Formula, Space group, System, Method, Remark, Result, measured
Mo2SSe3, P-3m1, "+1.5% biaxial strain in the (0001) plane, other dimensions held", r2SCAN+D3(BJ), -, mean electron effective mass 0.64 electron masses, -
tetragonal ordered Ba₀.₅Ca₀.₅TiO₃, "P4/mmm, tetragonal", "under biaxial strain of +1.5% in the (001) plane, other dimensions fixed", GGA-PBEsol, -, "energy relative to the unstrained cell 7.150 meV/atom; mean in-plane stress, positive in tension 6.156 GPa", -
Mg2SnGeO6, R3, -, MACE-MPA-0 (machine-learned potential), -, volume 10.9 Å³ per atom, -
tetragonal V₂CN, "P4/mmm, tetragonal", -, GGA-PBE, -, density of states within about 0.2 eV of the Fermi level 0.669 states/eV per atom; mean Fermi velocity 4.545 10⁵ m/s, -
Y3GaN4, R-3m, -, DFT-LDA, -, volume 12.8 Å³ per atom, -
WAs2O7, P21/c, +2.4% biaxial strain in the (010) plane, DFT-LDA, -, "energy relative to the unstrained cell 4.797 meV/atom; mean in-plane stress, positive in tension 2.335 GPa", -
orthorhombic FeSb₂, "Fmmm, orthorhombic", -, GGA-PBE, not the ground state, density of states within about 0.4 eV of the Fermi level 0.947 states/eV per atom; largest spin moment on one atom 2.227 μB, -
cubic HfO₂, "Fm3̄m, cubic", -, GGA-PBEsol, -, mean electron effective mass 0.81 electron masses, -
orthorhombic CsNbO₃, "Amm2, orthorhombic", -, GGA-PBEsol, without LO-TO splitting, highest zone-center phonon frequency 827 cm⁻¹, -
cubic CrS₂, "Pa3̄, cubic", -, GGA-PBEsol, -, density of states within about 0.4 eV of the Fermi level 0.296 states/eV per atom; spin polarisation near the Fermi level -81.75 %; largest spin moment on one atom 2.278 μB, -
alpha-CuInSe₂, -, -2% axial strain in the [001] direction, GGA-PBE, -, volume 25.2 Å³ per atom, unstrained CuInSe2 (I-42d): volume = 24.26 Å³/atom (diffraction)
rhombohedral NiBi₂PbO₆, "R3, rhombohedral", -, PBE+U, -, net magnetic moment 0.20 μB per atom, -
double perovskite Cs₂NaScCl₆, "Fm3̄m, cubic", -, PET-OMat-S+D3(BJ) (machine-learned potential), -, volume 28.8 Å³ per atom, -
trigonal Zr₃CN₂, "P3̄m1, trigonal", (0001) plane strained biaxially by -2%, GGA-PBEsol, -, "density of states within about 0.2 eV of the Fermi level 0.286 states/eV per atom; energy relative to the unstrained cell 15.88 meV/atom; mean in-plane stress, positive in tension -10.45 GPa", -
CsCl-type CsI, Pm-3m, -, r²SCAN, -, hole mass (harmonic mean over directions) 1.008 m_e; melting point 703.9 K, melting point = 620 °C
rhombohedral CaZrO₃, "R3̄, rhombohedral", -, GGA-PBE, doubtful, hole mass (harmonic mean over directions) 2.607 m_e, -
AlSb, -, "under biaxial strain of +1.6% in the (001) plane, other dimensions fixed", TPSS, -, theoretical band gap 1.26 eV, unstrained AlSb (F-43m): band gap = 1.6 eV (300 K)
zinc-blende Si₀.₅Ge₀.₅, -, shear strain of +3.6% between the [110] and [001] directions, GGA-PBE, doubtful, mean electronic relative permittivity 15.90, -
tetragonal scheelite BiVO₄, -, -1.5% axial strain in the [110] direction, GGA-PBEsol, -, volume 12.5 Å³ per atom, unstrained BiVO4 (Pbcn): volume = 13.51 Å³/atom (diffraction)
PdIrCo4Pt2, P2/m, -, WC, -, net magnetic moment 1.05 μB per atom, -
NaAlSi, P4/nmm, "+1.5% uniaxial strain along [001], other dimensions held", DFT-LDA, -, "density of states within about 0.2 eV of the Fermi level 0.147 states/eV per atom; energy relative to the unstrained cell 0.995 meV/atom; uniaxial stress, positive in tension 1.013 GPa", -
tetragonal ordered Sn₀.₅Ge₀.₅O, "P4mm, tetragonal", -, GW (G0W0@PBE), -, theoretical smallest direct gap 2.614 eV, -
hexagonal Ta₂MoN₃, "P6̄, hexagonal", -, MACE-MPA-0 (machine-learned potential), -, bulk modulus 292 GPa, -
Na2LaNdO4, I-4m2, -, MACE-MPA-0 (machine-learned potential), without LO-TO splitting, highest zone-center phonon frequency 360 cm⁻¹, -
hexagonal TiMo₃N₄, "P6̄m2, hexagonal", (0001) plane strained biaxially by +0.75%, GGA-PBE, -, "density of states within about 0.2 eV of the Fermi level 0.474 states/eV per atom; energy relative to the unstrained cell 2.097 meV/atom; mean in-plane stress, positive in tension 4.569 GPa", -
tetragonal Ruddlesden-Popper Sr₃Hf₂O₇, -, -, PET-OMat-S (machine-learned potential), -, volume 14.9 Å³ per atom, -
orthorhombic GaAl₆NAs₆, "Imm2, orthorhombic", -, PBE+D3, -, theoretical smallest direct gap 0.953 eV, -
orthorhombic PtCoPd, "Imm2, orthorhombic", -, EAM (force field), -, lowest optical phonon at the zone centre (negative if imaginary) 110.0 cm⁻¹, -
BiPd, R-3m, -, WC, doubtful: it includes the strain energy of another functional's geometry, energy relative to the Cmc21 structure 168.1 meV/atom, -
cubic CaSi₂, "P4₁32, cubic", keeping the SrSi₂ lattice, GGA-PBEsol, -, mean distance to the nearest neighbour 2.661 Å; mean distance from the Ca site to its 8 nearest neighbours 3.247 Å, -
tetragonal YPb₂TaO₆, "P4/mmm, tetragonal", at p = 12 GPa, GGA-PBE, -, theoretical band gap 1.43 eV, -
tetragonal GeSc₂S₂Te₂, "I4̄m2, tetragonal", -, PET-OMat-S (machine-learned potential), -, volume 24.9 Å³ per atom, -